crystal  space group  case  method  remark  result  measured
Y3NiAl4  Im-3m  -  BEEF-vdW  -  bulk modulus K 68 GPa  -
RbSnH  Ama2  in the KSnH lattice  PET-OMAD-S (machine-learned potential)  without LO-TO splitting  highest phonon wavenumber at q = 0 (without LO–TO splitting) 1484 cm-1  -
MgCdZnTe2Se  C2  -  AM05  -  hole conductivity effective mass (directional harmonic mean) 0.270 m0; ΔH_mix relative to MgCdZnSe3 (Imm2) and MgCdZnTe3 (Imm2) 17.06 meV/atom  -
HfZr2VN4  I4/mmm  -  HSE06  not the ground state; doubtful: it includes the strain energy of another functional's geometry  enthalpy of formation -1.7 eV atom⁻¹  -
YPd2Al  P63/mmc  -  HSEsol+SOC  -  DOS near EF (about ±0.2 eV) 0.506 states/eV per atom  -
V3SnN  Pm-3m  -  LDA  -  Voigt-Reuss-Hill Poisson ratio ν_VRH 0.327; longitudinal sound velocity vl (polycrystalline) 6.736 km s⁻¹; aggregate shear-wave velocity VS 3.412 km s⁻¹; Debye characteristic temperature from elastic data 493.0 K  -
B1 CdSe  -  (001) biaxial strain, ε = +2%  HSE06  -  mean atomic volume 24 Å³/atom  unstrained CdSe (P63mc): volume 28.05 Å³/atom (diffraction)
Cd2OSe  Pnma  on the lattice of Cd2OS  PBE0-1/3  -  calculated smallest valence-to-conduction band gap at the same k-point 1.645 eV  -
TiTaNb2  Pmmm  -  r2SCAN  -  density 9.713 g/cm3; average nearest-neighbour interatomic distance 2.839 angstrom; a-axis length 3.279 angstrom; unit cell dimension b 4.635 angstrom; cell length c 4.664 angstrom; average nearest-neighbor distance at the 8-coordinate Nb site 2.845 angstrom  -
InAl3P4  P-4m2  at 1 GPa  r2SCAN  -  a-axis length 3.926 angstrom; cell length c 11.12 angstrom; density 3.096 g/cm3; average nearest-neighbour interatomic distance 2.386 angstrom; distance from indium to the closest atom in its first coordination shell 2.514 angstrom; maximum distance from In to its first-shell neighbors 2.514 angstrom  -
ordered InP0.6As0.2Sb0.2  R3m  -  PBEsol  -  enthalpy of formation -0.1 eV atom⁻¹  -
Ta2NbMoP4  P3m1  -  PBEsol  -  electron-phonon resistivity at 300 K 27 micro-ohm cm  -